r²SCAN predicts that ordered Sn0.25Ge0.25Si0.5O2 in P3 ((0001) biaxial strain, ε∥ = +2.4%, ε⊥ = 0) has a mh* (harmonic average over directions) of 2.593 mₑ, a strain energy Es of 3.220 meV per atom and a mean in-plane stress σ∥ (positive = tensile) of 1.491 GPa.

LAK predicts that KScZr2O6 in Amm2 has a volume of 14.4 A^3/atom.

PBEsol predicts that CoNi4Si10 in C2/m (biaxially strained by +0.5% in the (001) plane) has a largest Ni–ligand distance in the first coordination shell of 2.352 Å and a strain along the (001) plane normal of -0.525 %.

PBE gives HfN in P63/mmc (biaxially strained by +1% in the (0001) plane) a volume of 11.9 A^3/atom. In the lab, unstrained HfN (Fm-3m) shows a volume of 11.53 Å³/atom (diffraction).

PBE+D3(BJ) gives ordered Ti0.5Zr0.5S2 in P3m1 (+1.5% uniaxial deformation along [11-20], cell otherwise fixed) (remark: without LO-TO splitting) a highest-frequency Γ mode without LO–TO splitting of 359 cm^-1.

Stillinger-Weber (force field) gives CdZnSSe in P3m1 (at 4 GPa) a lowest ω_opt(Γ) (< 0 if imaginary) of 95.12 cm^-1.

r2SCAN+D3(BJ) predicts that rock-salt CdS has an energy relative to wurtzite of 48.09 meV per atom.

PET-OMat-S (machine-learned potential) predicts that Rb5CuSe3 in P-62m (biaxially strained by +2% in the (11-20) plane) (remark: without LO-TO splitting) has a highest-frequency Γ mode without LO–TO splitting of 161 cm^-1.